DFT results

Compound	Space group	System	experimental value	Functional	Remark	Result
titanium trifluoride (TiF3)	-	nanosheet, strained -2% along both in-plane axes	-	r2SCAN	-	electron affinity (EA) 4.6 eV
FeNiP (iron nickel phosphide)	Pm	-	-	PBE	-	maximum local spin moment 2.003 μB
Li5AgCl6 (lithium silver chloride)	C2/m	-	-	PET-OMAD-S+D3(BJ) (machine-learned potential)	-	incompressibility 43 GPa
O4SiW	P4/mmm	5 GPa	-	RPBE	-	volume 9 Å³ per atom
α-quartz GeO2	P3221	-	volume 13.54 Å³/atom (298 K, diffraction)	PET-OMat-S+D3(BJ) (machine-learned potential)	-	volume 14 Å³ per atom
copper diphosphide (CuP2)	P21/c	ε_[010] = +0.8%, uniaxial	unstrained CuP2 (P21/c): band gap 1.55 eV (optical absorption edge at room temperature)	HSE06+D3(BJ)	-	calculated bandgap 1.5 eV
vacancy-ordered double perovskite potassium hexabromostannate	Fm-3m	(001) in-plane biaxial strain of +0.8%	-	SevenNet-0 (machine-learned potential)	-	strain energy per atom 0.163 meV/atom; mean in-plane stress (negative in compression) 0.086 GPa
anatase titanium dioxide	-	(100) in-plane biaxial strain of -1.5%	unstrained TiO2 (anatase, I41/amd): band gap 3.2 eV (bulk value)	GFN1-xTB (tight binding)	-	calculated bandgap 1.7 eV
HfVTiO6	P3m1	at 15 GPa	-	PBEsol	-	net spin moment 0.1 μ_B/atom
HfWTi2O8	Pm	-0.5% biaxial strain in the (001) plane	-	SevenNet-0 (machine-learned potential)	-	strain energy per atom 0.336 meV/atom; mean in-plane stress (negative in compression) -0.973 GPa
In2NAs	P-4m2	-	-	PET-MAD-S 1.6 (machine-learned potential)	-	volume 21 Å³ per atom
Ge6PbSn	P3m1	-	-	r2SCAN	-	volume 26 Å³ per atom
ordered SnS0.6Se1.4	P3m1	(0001) in-plane biaxial strain of +3%	-	LDA	-	calculated direct band gap 0.360 eV
dinickel germanide (Ni2Ge)	P63/mmc	ε_[0001] = +3%, uniaxial	-	r2SCAN	-	calculated bandgap 0.0 eV
MnNi2	I4/mmm	-	-	PBEsol	not the ground state	D_calc 9.259 g/cm3; mean distance to the closest neighbouring atom 2.426 Å; unit cell dimension a 2.426 Å; c-axis length 10.51 Å; average Mn-site bond length (12 nearest neighbors) 2.427 Å
ScYGa2N4	R3m	-	-	MACE-MPA-0 (machine-learned potential)	-	E_f -0.8 eV atom⁻¹